DFT results

- ilmenite (FeTiO3): DFT (PBEsol) μ_spin(Fe) 3.32 μ_B; vs experiment: ordered moment = 4 μB (ilmenite, for Fe)
- marcasite FeTe2: vdW-DF3-opt2 μ_spin(Fe) 0.00 μ_B
- Bi3FeMo2O12 in C2/c: r2SCAN+D3 (remark: D3 may have made this false) μ_spin(Fe) 3.74 μ_B
- LuFe2O4 in R-3m, rhombohedral: DFT-LDA μ_spin(Fe) 3.15 μ_B
- L12 FePd3 in Pm-3m, cubic: vdW-DF2 μ_spin(Fe) 3.31 μ_B, μ_spin(Pd) 0.33 μ_B; vs experiment: ordered moment = 3 μB (for Fe, neutron diffraction), ordered moment = 0.34 μB (Cu3Au type, for Pd)
- holmium orthoferrite (HoFeO3): r2SCANh (remark: 4f moments left out) μ_spin(Fe) 3.93 μ_B; vs experiment: ordered moment = 4.6 μB (for Fe, neutron diffraction)
- Fe2SiO4 in Pnma: r2SCAN0 μ_spin(Fe) 3.52 μ_B; vs experiment: ordered moment = 4 μB (for Fe, 4.2 K, Fe II site)
- CaFe4Sb12 in Im-3, cubic: r2SCAN+D4 μ_spin(Fe) 1.37 μ_B
- chalcopyrite AgFeSe2 in I-42d, tetragonal: revPBE+D3 μ_spin(Fe) 2.99 μ_B
- hexagonal Fe2P: r2SCAN meta-GGA μ_spin(Fe) 2.46 μ_B; vs experiment: ordered moment = 1.7 μB (single crystal, for Fe, 77 K, polarized neutron diffraction at liquid-nitrogen temperature)
- PbFeO(BO3) in Pnma, orthorhombic: DFT-LDA μ_spin(Fe) 0.76 μ_B
- Fe2MnSi in Fm-3m: RPBE μ_spin(Fe) 0.62 μ_B, μ_spin(Mn) 2.54 μ_B; vs experiment: ordered moment = 2.3 μB (L2_1 full Heusler, for Mn, neutron diffraction)
- FeOCl in Pmmn, orthorhombic: rev-vdW-DF2 μ_spin(Fe) 3.35 μ_B
- inverse Heusler Fe2CoSi in F-43m, cubic: HSE06 hybrid DFT μ_spin(Fe) 3.09 μ_B, μ_spin(Co) 1.67 μ_B
- Fe3P in I-4: DFT (PBE) μ_spin(Fe) 2.21 μ_B; vs experiment: ordered moment = 1.25 μB (for Fe, neutron diffraction)
- β-NaFeO2: revPBE+D3 μ_spin(Fe) 3.25 μ_B; vs experiment: ordered moment = 4.2 μB (β, for Fe, 290 K)